When tetragonal Al1 In2 Ir3 [P4/mmm] (+3.6% biaxial strain in the (001) plane, other dimensions held) is calculated with DFT-r2SCAN (remark: without LO-TO splitting), the highest-frequency Γ mode without LO–TO splitting is 321 cm^-1.
When rhombohedral Al1 As1 Cd1 S1 [R3m] is calculated with DFT-PBEsol, the lowest zone-center optical phonon frequency (negative if imaginary) is 55.10 cm^-1.
When rhombohedral Ba1 H1 P1 [R3m] is calculated with r2SCAN0, the calculated direct band gap is 2.821 eV.
When cubic In2 Rh1 [Fm$\bar{3}$m] is calculated with DFT (LDA), the calculated energy band gap is 0.0 eV.
When tetragonal Ba2 F2 P1 Sb1 Zn2 [P4mm] is calculated with PET-MAD-S 1.6 (machine-learned potential), the K$_0$ is 51 GPa.
We ran DFT-HSE06 on wurtzite cadmium monoxide [P6$_3$mc] and found that its cell volume per atom is 16 A^3/atom. Measurements on CdO (Fm-3m) find a volume of 12.94 Å³/atom (diffraction).
We ran DFT-r2SCAN on trigonal Ge2 La1 Zn2 [P$\bar{3}$m1] and found that its mean density of states in a window of roughly ±0.2 eV centred on E$_F$ is 0.464 states/eV per atom, its polarization-averaged intraband plasma energy is 4.878 eV, its Drude plasma frequency for light polarized in the basal plane is 4.793 eV, its intraband plasma frequency ω$_p$ (E ∥ c) is 5.043 eV, its bulk resistivity × MFP, directional mean is 14.20 10⁻¹⁶ Ω m² and its (ρλ)_ab is 14.76 10⁻¹⁶ Ω m².
When rhombohedral Se1 Si1 Y2 [R$\bar{3}$m] is calculated with r2SCAN+D3(BJ)-ATM, the ΔH$_f$ is -1.6 eV atom⁻¹.
We ran DFT-PBEsol on AgNi2VS4 [P-42m] (-1.2% uniaxial strain along [110]) and found that its magnetization M is 0.2 μB/atom.
We ran SCAN on trigonal Be5 Cd1 S4 Te2 [P3m1] (remark: doubtful: it includes the strain energy of another functional's geometry) and found that its ΔH$_f$ is -0.8 eV atom⁻¹.
When trigonal Ag2 Cl6 Hf1 [P$\bar{3}$1m] is calculated with r2SCAN+rVV10 (remark: doubtful), the m$_e$* is 0.98 m_e.
We ran DFT-HSE06 on rhombohedral Al1 Ga3 In1 N5 [R3m] (+1.6% biaxial strain in the (0001) plane, other dimensions held) (remark: without LO-TO splitting) and found that its highest-frequency Γ mode without LO–TO splitting is 775 cm^-1.